HSE06 run on ScNaCs2Cl6 double perovskite, -1% isotropic strain within the (001) plane finished: cell volume per atom = 29.4 Å3/atom
rVV10 run on C6H2Cl2Te4 (P21/c) finished: cell volume per atom = 19.9 Å3/atom
PBEsol run on NaInAsH (P63mc) finished: cell volume per atom = 20.8 Å3/atom
BEEF-vdW run on tetragonal ordered In0.75Ga0.25P (I-42m, No. 121) finished: cell volume per atom = 25.2 Å3/atom
MACE-MPA-0 (machine-learned potential) run on rhombohedral Sn5S2Se2Te (R3m, No. 160), -0.8% isotropic strain within the (10-10) plane (remark: doubtful: the cells may differ in a second way, such as a distortion that only some of them made, so their differences needn't come from the stated change) finished: cell volume per atom = 27.9 Å3/atom
rVV10 run on C16H8N2 (P-1), at 3 GPa finished: cell volume per atom = 8.9 Å3/atom [experimental value: C16H8N2 (P-1) at ambient pressure: volume 10.40 Å³/atom (293 K, diffraction)]
r2SCAN+rVV10 run on monoclinic PtSn2NbS8 (P2/m, No. 10) finished: cell volume per atom = 21.4 Å3/atom
r²SCAN run on trigonal ZrCdF6 (P-31c, No. 163) finished: cell volume per atom = 15.8 Å3/atom
PBEsol run on trigonal Mo3V2Nb4 (P-3m1, No. 164) finished: cell volume per atom = 15.7 Å3/atom
r²SCAN run on Ag2TlNbO4 (I-42m) (remark: doubtful: it relaxed to a cell whose proportions differ from the given one's by over 8%) finished: cell volume per atom = 16.7 Å3/atom
r2SCAN+D3(BJ) run on triclinic C3H6N8 (P-1, No. 2), under 2 GPa finished: cell volume per atom = 7.7 Å3/atom [experimental value: C3H6N8 (P-1) at ambient pressure: volume 8.57 Å³/atom (150 K, diffraction)]
PET-OMat-S (machine-learned potential) run on monoclinic Fe3S4 (C2/m, No. 12) finished: cell volume per atom = 13.5 Å3/atom [experimental value: Fe3S4 (R-3m): volume 17.13 Å³/atom (diffraction)]